Computed values

PBE predicts that t-hafnium dioxide has a static dielectric constant of 130.2. Experimentally, HfO2 (phase not stated) has a static permittivity of 25 (gate dielectric).

PBE gives Pb2HfTiO6 in P4mm (+1.5% biaxial strain in the (100) plane) a static dielectric constant of 95.0.

PBEsol gives marcasite-type osmium diphosphide (-2% uniaxial strain along [100]) (remark: doubtful) a static dielectric constant of 29.8.

PBE+D3(BJ) predicts that Al2TeSe in #160 (remark: doubtful) has a static dielectric constant of 9.5.

PBE+D3(BJ) gives 2H-lead diiodide (-3.6% biaxial strain in the (0001) plane) a static dielectric constant of 14.8. In experiments on unstrained PbI2 (P-3m1), the static permittivity is 21 (298 K).

PBE gives SnSiC2 in #115 (on the lattice of GeSiC2) a static dielectric constant of 11.2.

PBE+D3(BJ) predicts that B2 cesium chloride has a static dielectric constant of 8.3. As measured, it has a static permittivity of 6.68 (4.2 K).

LDA gives caesium dichloroiodide in #166 a static dielectric constant of 7.7.

PBE gives wurtzite ZnO in P63mc (remark: doubtful) a static dielectric constant of 11.1. As measured, it has a static permittivity of 9.26.

PBEsol gives InAl5P6 in P3m1 (on the lattice of InAl5As6) a static dielectric constant of 12.1.

PBE gives Sn3Ti3N8 in #174 a static dielectric constant of 16.6.

PBEsol predicts that SnWO5 in Pmc21 has a static dielectric constant of 8.7.

PBEsol gives yttrium orthoaluminate in #155 (at 6 GPa) a static dielectric constant of 17.4. In experiments on YAlO3 (Pnma) at ambient pressure, the static permittivity is 16 (298 K).

PBEsol gives anti-CdCl2-type cesium monoxide (-1.2% biaxial strain in the (0001) plane) a static dielectric constant of 12.1.

LDA predicts that 2H-silver gallium oxide has a static dielectric constant of 11.0.

PBEsol gives disilicon dinitride oxide in #36 (+1% uniaxial strain along [001]) a static dielectric constant of 6.2. When unstrained Si2N2O (Cmc21) is measured, the static permittivity is 6.17 (dielectric measurement at 1 MHz).